Calculated properties

[DFT (PBE)] gray tin (elemental tin), biaxially strained by -0.5% in the (001) plane: N(E) within ~0.2 eV of EF = 0.058 states/eV per atom, strain-induced change in total energy = 0.330 meV per atom, mean in-plane stress σ∥ (positive = tensile) = -0.312 GPa
[DFT (LDA)] Heusler NbNi2Ga (space group No. 225): N(E) within ~0.2 eV of EF = 0.581 states/eV per atom, Fermi-surface average of vF = 3.387 10⁵ m/s
[DFT (PBE)] hexagonal molybdenum monophosphide, under 6 GPa: N(E) within ~0.2 eV of EF = 0.388 states/eV per atom, Fermi-surface average of vF = 6.224 10⁵ m/s
[DFT (r2SCAN)] V (space group Im-3m): N(E) within ~0.2 eV of EF = 1.663 states/eV per atom, Fermi-surface average of vF = 4.140 10⁵ m/s, orientationally averaged unscreened plasma frequency = 8.212 eV, directionally averaged resistivity–mean free path product = 3.521 10⁻¹⁶ Ω m² [experiment: plasma energy = 5.16 eV (Drude fit by eye to infrared optical constants)]